Computed values

revPBE predicts that TiBiFe₂O₆ in #146 (remark: doubtful: it includes the strain energy of another functional's geometry) has a heat of formation of -1.5 eV/atom.
LDA predicts that Si₄C₃Ge in #186 has a N(E) within ~0.4 eV of EF of 0.200 states/eV per atom.
GW (G0W0 from PBE) gives h-BN in #194 (ε_biax = +1.5% in the (0001) plane, all other strains zero) a calculated minimum vertical band gap of 4.726 eV. As measured, BN (hexagonal (layered), P63/mmc) has a smallest direct gap of 6.42 eV (film, 300 K, photocurrent excitation spectroscopy).
rev-vdW-DF2 gives ZnCl2 in P-3m1 a lowest optical phonon frequency at Γ (imaginary shown as negative) of 124.6 cm-1.
PBEsol gives LiNbO₃ in #12 an energy relative to the R3̄c phase of 23.01 meV per atom.
PBE0@PBE gives altaite (PbTe) ((001) in-plane biaxial strain of +1%) a calculated bandgap energy of 1.6 eV. When unstrained PbTe (rock salt, Fm-3m) is measured, the band gap is 0.19 eV (4 K, earlier experiment).
PBE predicts that ScFeGe in #189 (ferromagnetic (0001) planes stacked antiferromagnetically) has a net magnetic moment μ of 0.0 Bohr magnetons per atom.
PBE0 predicts that GeSi9 in I-4m2 has a calculated bandgap energy of 1.7 eV.
PBE+D3(BJ) predicts that ZrSnS₃Se in #156 has a heat of formation of -1.0 eV/atom.
PBE gives BAlAsSb in #25 a heat of formation of 0.2 eV/atom.
LDA predicts that Al₆N₅P in #156 (using the Ga₆N₅P cell parameters) has a N(E) within ~0.4 eV of EF of 0.061 states/eV per atom.
PET-MAD-S 1.6+D3(BJ) (machine-learned potential) gives BiSb₃SeTe₅ in #8 a K0 of 31 GPa.
r²SCAN predicts that ordered TiSi₀.₇₅Ge₀.₂₅ in #65 (sheared by +2.4% between the [010] and [001] axes) has a calculated bandgap energy of 0.0 eV.
PBEsol gives SrMgOS in #160 (under 4 GPa) an orientationally averaged effective hole mass (harmonic average) of 0.606 m0.
HSE06 predicts that CrVTe4 in Imma (at 2 GPa) has a maximum spin magnetic moment on a single atom of 3.177 Bohr magnetons.
PBE gives Hf₂TiMoN₄ in #160 ((112̄0) in-plane biaxial strain of +1.5%) a cell length c of 30.89 Å, a ρ of 10.53 g/cm3, a mean distance to the closest neighbouring atom of 2.196 Å, a shortest Mo nearest-neighbour distance of 2.201 Å, a longest Mo bond length in the first coordination shell of 2.259 Å and an εzz (z normal to the (112̄0) plane) of -1.185 %.
PBE predicts that AgCoOS in R3m has a ρ of 6.728 g/cm3, a mean distance to the closest neighbouring atom of 2.208 Å, a unit cell dimension a of 3.103 Å, a cell length c of 19.08 Å and a mean distance d_avg of the 6 nearest atoms from the Co site of 2.111 Å.
PBE gives Al₂O₃ in #148 a heat of formation of -3.0 eV/atom. Experiment gives Al2O3 (rhombohedral, R-3c) a formation enthalpy of -1675.7 kJ/mol, or -3.4735 eV/atom (298 K).
GFN1-xTB (tight binding) gives ordered GaP₀.₂As₀.₈ in #160 a cell volume per atom of 24 Å³ per atom.
LDA predicts that W₄VN₅ in #87 (under 4.5 GPa) (remark: doubtful) has a net magnetic moment μ of 0.2 Bohr magnetons per atom.
GLLB-SC predicts that β-Si₃N₄ in #176 (sheared by +4.5% between the [112̄0] and [11̄00] axes) has a calculated bandgap energy of 7.1 eV. In experiments on unstrained Si3N4 (amorphous), the band gap is 5.0 eV (298 K).
PBE gives Na₃WN₃ in #9 a unit cell dimension a of 13.84 Å, a b-axis lattice constant of 11.12 Å, a cell length c of 6.431 Å, a ρ of 4.448 g/cm3, a mean distance to the closest neighbouring atom of 2.108 Å and a cell angle beta (conventional cell) of 117.1 deg. In experiments on it, a = 13.81, b = 10.983, c = 6.395 Å (diffraction, on the paper's own axes).
GFN1-xTB (tight binding) gives In5AlP6 in P3m1 (remark: without LO-TO splitting) an ω_max(Γ) of 374 cm-1.
RPBE predicts that Heusler Co₂FeSi has a cell volume per atom of 11 Å³ per atom.
PW91 predicts that Ba2LaNbO6 in C2/m (-3.6% biaxial strain in the (001) plane, other dimensions held) (remark: doubtful) has an orientationally averaged effective hole mass (harmonic average) of 2.410 m0.
r²SCAN gives SrAu5 in P6/mmm (+1.5% uniaxial strain along [0001]) a lowest optical phonon frequency at Γ (imaginary shown as negative) of 37.37 cm-1.
LDA+SOC gives ZrC in #225 (using the TaC cell parameters) a N(E) within ~0.2 eV of EF of 0.134 states/eV per atom.
PBE+D3(BJ) gives MgCdZn₂O₄ in #8 a cell volume per atom of 13 Å³ per atom.
PBEsol predicts that NaBa₄Bi₃O in #140 (+2% uniaxial strain parallel to [001]) has an average Poisson strain of -0.614 %.
PBE+D3(BJ) predicts that In₃GaSe₃S in #156 has a lowest optical phonon frequency at Γ (imaginary shown as negative) of 21.15 cm-1.
PW91 predicts that SrNbO2Se in P4/mmm has a N(E) within ~0.2 eV of EF of 0.309 states/eV per atom.
HSE06@PBE gives ordered Ge₀.₅Si₀.₅C in #156 a calculated bandgap energy of 3.2 eV.